Calculated properties

Cd₂ScZn (space group F4̄3m)
functional: PBEsol
V/N: 18.6 Å^3/atom

HfZr₃C (space group Pm3̄m)
functional: PBEsol
V/N: 19.0 Å^3/atom

ordered BaSe₀.₂₅Te₀.₇₅ (space group Pmmm), at 1.5 GPa
functional: LDA
V/N: 37.6 Å^3/atom

InGa₂P₂Sb (space group Imm2)
functional: MS2
V/N: 24.5 Å^3/atom

Sc3RhNi2 (space group P4/mmm)
functional: vdW-DF3-opt2
V/N: 15.7 Å^3/atom

Ta₄AuC₂As (space group P6̄m2)
functional: PET-OMat-S (machine-learned potential)
V/N: 14.7 Å^3/atom

HfSi (space group Fm3̄m)
functional: rMS-RPBEl
V/N: 19.0 Å^3/atom
observed: HfSi (Pnma): volume 16.97 Å³/atom (diffraction)

BeOsSi (space group I4mm)
functional: PBEsol
V/N: 11.2 Å^3/atom

Be₃ZnS₂Se₂ (space group R3m), -3% biaxial strain in the (0001) plane
functional: PET-OMAD-S (machine-learned potential)
V/N: 16.0 Å^3/atom

Sc₃BSn (space group Pm3̄m)
functional: PBEsol
V/N: 19.5 Å^3/atom
observed: volume 19.10 Å³/atom (diffraction)

Ga7N2P4As (space group R3m)
functional: PBEsol
V/N: 17.9 Å^3/atom

Zn₃PCl₃ (space group Pm)
functional: r2SCAN
V/N: 24.1 Å^3/atom

BeCN₂ (space group I4̄m2), +1.5% biaxial strain in the (001) plane
functional: TM
V/N: 9.6 Å^3/atom

TiSn₂S₆ (space group C2/m)
functional: rVV10
V/N: 22.5 Å^3/atom

PtBiTe (space group Pmn2₁), +2.4% uniaxial strain along [001]
functional: PBEsol
V/N: 26.0 Å^3/atom

ordered Cd₀.₇₅Zn₀.₂₅Te (space group Pm)
functional: PBEsol
V/N: 32.5 Å^3/atom

TeSe₃O (space group P1)
functional: PBEsol
V/N: 24.0 Å^3/atom

Cs₂PbF₆ (space group P3̄m1)
functional: HSE06
V/N: 20.8 Å^3/atom

BeZn2Te3 (space group P3m1), at 2 GPa
functional: HSE06
V/N: 25.8 Å^3/atom

ordered CdS₀.₄Se₀.₆ (space group R3̄m)
functional: LDA
V/N: 20.9 Å^3/atom

PdPt5Ag2 (space group Immm), +0.8% uniaxial strain along [001]
functional: EAM (force field)
V/N: 15.0 Å^3/atom

BaHfP₂O₈ (space group P3̄m1), -0.75% biaxial strain in the (0001) plane
functional: MACE-MPA-0 (machine-learned potential)
V/N: 15.5 Å^3/atom

In2Al5As5Bi2 (space group R3m)
functional: PBEsol
V/N: 26.8 Å^3/atom

Sr₂RuN₂ (space group I4/mmm)
functional: PET-MAD-S 1.6 (machine-learned potential)
V/N: 19.2 Å^3/atom